Calculated properties

When Fe2Mn3Li5N5 [Pmn2_1, No. 31] is calculated with DFT-LDA (remark: the magnetic order is undecided), the maximum magnetic moment on an individual atom is 0.72 μB, the saturation magnetisation μ_0M_s is 0.16 T, the absolute DOS spin polarization at EF is 15 % and the energy change from FM to the most stable non-FM ordering is 2 meV per magnetic atom.

We ran r²SCAN on Pb3Mg4Na4 [C2/m, No. 12] and found that its cell volume per atom is 27.0 Å³ per atom.

When the wurtzite HgSe(10-12) surface [P6_3mc, No. 186] is calculated with r2SCAN+rVV10, the surface energy σ is 0.35 J m⁻².

When RuWO4N [Pccn] is calculated with r2SCAN+rVV10, the net magnetization is 0.00 μB/atom.

Experiment gives Fe3Y (R-3m) a net moment of 1.22 μB/atom (at a low temperature). We ran r²SCAN on Fe3Y [R-3m, No. 166] and found that its net magnetization is 1.62 μB/atom.

We ran r2SCAN+rVV10 on La4AsO2 [P-3, No. 147] and found that its net magnetization is 0.00 μB/atom.

When Co2BiYSe5 [P2_1/m, No. 11] is calculated with r2SCAN+U+rVV10, the maximum magnetic moment on an individual atom is 2.50 μB, the saturation magnetisation μ_0M_s is 0.00 T and the energy change from FM to the most stable non-FM ordering is -71 meV per magnetic atom.

When the PtAs2O6(2-1-11) surface [P-31m, No. 162] is calculated with r²SCAN, the vacuum work function is 5.68 eV.

We ran r²SCAN on GaAgAu2 [Pmmn, No. 59] and found that its net magnetization is 0.00 μB/atom.

When TiHfAuO5 [Cmmm, No. 65] is calculated with r2SCAN+U, the net magnetization is 0.00 μB/atom.

We ran r²SCAN on Co4Sn5 [Pnma] and found that its formation enthalpy is 0.07 eV per atom.

Experiment gives IrSn (P63/mmc) a volume of 19.05 Å³/atom (diffraction). When NiAs-type IrSn [P63/mmc] is calculated with r²SCAN, the cell volume per atom is 19.4 Å³ per atom.

When Hf2CO2 [P2_1/m, No. 11] is calculated with r2SCAN+rVV10, the cell volume per atom is 11.8 Å³ per atom.

When Be3SiB2 [R-3m] is calculated with r²SCAN, the G-modulus is 139 GPa and the modulus of elasticity is 317 GPa.

When TbInSiO5 [C2/c] is calculated with r²SCAN (remark: 4f moments left out), the net magnetization is 0.00 μB/atom.

When ZrCu2O4 [Imma, No. 74] is calculated with r²SCAN, the formation enthalpy is -1.82 eV per atom.

When SiSe3 [Cmce] is calculated with r2SCAN+rVV10, the cell volume per atom is 27.8 Å³ per atom.

When Co3W (P63/mmc) is measured, the volume is 11.69 Å³/atom (diffraction). We ran r²SCAN on Co3W [P-6m2, No. 187] and found that its cell volume per atom is 12.3 Å³ per atom.

We ran r2SCAN+rVV10 on RuCa2O5 [P2_1/c, No. 14] and found that its theoretical density is 3.84 g/cc, its decomposition energy ΔEd (compound minus competing phases) is 22 meV/atom and its cohesive energy Ec is 5.41 eV per atom.

We ran PBEsol+DMFT at 600 K on MoMnO6 [Pc, No. 7] (double counting: following, bands: pbesol, kelvin: 600) and found that its magnetic-ion PDOS normalized to the total DOS at the poorer DMFT gap edge (0 when the gap is absent or determined by a wide band) is 0.00 %.

We ran r2SCAN+rVV10 on Sn5Te4 [P-3m1, No. 164] and found that its formation enthalpy is -0.23 eV per atom.

When V4Lu4GeSi3 [Amm2, No. 38] (double counting: fixed, bands: pbesol, kelvin: 600) is calculated with PBEsol+DMFT at 600 K with a fixed double counting, paramagnetic, the band gap of the paramagnetic state from DMFT is 0.0 eV, the DMFT mass enhancement is 1.16, the γ per formula unit (DMFT) is 43.8 mJ/(mol K²), the largest screened local moment along one axis from paramagnetic DMFT is 0.37 μB and the largest DMFT instantaneous on-site magnetic moment (z component) is 1.93 μB.

When Mg4NiMn3O8 [C222] is calculated with r2SCAN+U, the decomposition energy ΔEd (compound minus competing phases) is 32 meV/atom.

When Sn3InSb [R3m, No. 160] is calculated with r2SCAN+rVV10, the net magnetization is 0.00 μB/atom.

We ran G₀W₀@HSE06 with spin-orbit coupling on HgPbO3 [R-3, No. 148] (start: HSE06) and found that its energy margin of the class assignment at the G0W0 level is 0.18 eV, its signed inversion gap at the G0W0 level (negative when bands are inverted) is 0.18 eV and its lasting inversion energy from one-shot GW is 0.18 eV.

When Zn2Co3ReAsS7 [P-43m] is calculated with r²SCAN, the theoretical density is 5.78 g/cc, the decomposition energy ΔEd (compound minus competing phases) is 106 meV/atom and the cohesive energy Ec is 4.01 eV per atom.

When Al2Co4MoHf [P4/mmm, No. 123] is calculated with r²SCAN, the theoretical density is 8.95 g/cc, the decomposition energy ΔEd (compound minus competing phases) is 0 meV/atom, the cohesive energy Ec is 5.17 eV per atom and the total DOS at the Fermi energy is 0.20 per eV per atom.

We ran r²SCAN on the CeNa2O3(13-3) surface [C2/c, No. 15] and found that its ionisation energy is 4.53 eV.

When AlFeAc2O6 [R-3, No. 148] is calculated with r2SCAN+U, the maximum magnetic moment on an individual atom is 4.00 μB, the saturation magnetisation μ_0M_s is 0.00 T and the energy change from FM to the most stable non-FM ordering is -15 meV per magnetic atom.

When CdSr2O2I2 [P2_1/c, No. 14] is calculated with r2SCAN+rVV10, the net magnetization is 0.00 μB/atom.

We ran r²SCAN on the Ga6PdCr5(123) surface [Immm, No. 71] and found that its surface energy σ is 1.07 J m⁻².

When Cu6Pt3Pd [P2_1/m, No. 11] is calculated with r²SCAN, the theoretical density is 13.63 g/cc, the decomposition energy ΔEd (compound minus competing phases) is 18 meV/atom, the cohesive energy Ec is 4.59 eV per atom and the total DOS at the Fermi energy is 0.43 per eV per atom.